DFT results

Compound	Space group	System	Method	Remark	Result	measured
orthorhombic Sr₃PbCu₂O₄F₄	No. 38	-	SevenNet-l3i5 (machine-learned potential)	-	bulk elastic modulus 85 GPa	-
monoclinic CuZnP₂O₇	No. 15	-	MACE-MPA-0 (machine-learned potential)	-	E_form -1.94 eV/atom	-
cubic SrIn₂O₄	No. 227	-	DFT (LDA)	doubtful: it includes the strain energy of another functional's geometry	E_form -2.23 eV/atom	-
monoclinic BaCrSeO₆	No. 5	-	MS0	-	highest spin magnetic moment among all atomic sites 1.911 μ_B	-
monoclinic CuCdAlTe₃	No. 8	-	SOGGA	-	theoretical lowest direct band-gap energy E_dir 0.478 eV	-
orthorhombic Li₂FeSiO₄	No. 31	-	DFT-HSE06	-	theoretical energy gap between occupied and unoccupied states 3.639 eV; highest spin magnetic moment among all atomic sites 3.638 μ_B	-
rhombohedral Cs₃Rb₂CuBiSb	No. 160	-	BLYP	doubtful	harmonic mean of the directional hole effective masses 1.075 m0	-
FePt2Ni2	R3m	-	DFT-r2SCAN	-	density of states N(E) averaged over approximately EF ± 0.2 eV 0.819 states/eV per atom; spin polarization near the Fermi level -59.15 %; highest spin magnetic moment among all atomic sites 3.145 μ_B	-
monoclinic ordered In₀.₅Ga₀.₅N	No. 6	Sc_{In} center (site 2 of 3), 1/6 substitution	PET-MAD-S 1.6 (machine-learned potential)	-	energy of substitution -3.43 eV	-
4H-SnS2	P63mc	Pt substituting for Sn, 1 in 8	MS-PBEl	-	theoretical largest energy gap near the Fermi level 1.572 eV; theoretical energy gap between occupied and unoccupied states 1.572 eV	undoped SnS2 (4-layer polytype, P63mc): band gap 2.22 eV (optical absorption)
orthorhombic Sc₄SnBi	No. 74	-	DFT-r2SCAN	-	ρ_calc 5.807 g/cm^3; average nearest-neighbor distance 2.999 Å; a-axis lattice constant 6.056 Å; unit cell dimension b 6.060 Å; c lattice constant 15.82 Å; mean Sn–neighbor distance (9 nearest neighbors) 3.060 Å	-
ZrRhCuSi2	I-4m2	neutral Cu vacancy, 25-atom cell, from the pure elements	DFT-HSE06	doubtful: it includes the strain energy of another functional's geometry	formation enthalpy 0.84 eV	-